MACE-MPA-0 (machine-learned potential) predicts that Zr2SiPb in Pmn2_1, #31 (-2% uniaxial strain along [010]) has a mean atomic volume of 21.2 Å³/atom.
PET-MAD-S 1.6 (machine-learned potential) predicts that Ti6Ni16Ge7 in Fm-3m, #225 (+2.4% biaxial strain in the (110) plane) has a mean atomic volume of 12.8 Å³/atom.
DFT (PBE) gives Hf4FeP in P4/mcc, #124 a mean atomic volume of 18.2 Å³/atom.
PET-OMat-S (machine-learned potential) predicts that NaNiO2 in P2_1/c, #14 (+2% biaxial strain in the (001) plane) has a mean atomic volume of 10.5 Å³/atom. When unstrained NaNiO2 (C2/m) is measured, the volume is 9.98 Å³/atom (diffraction).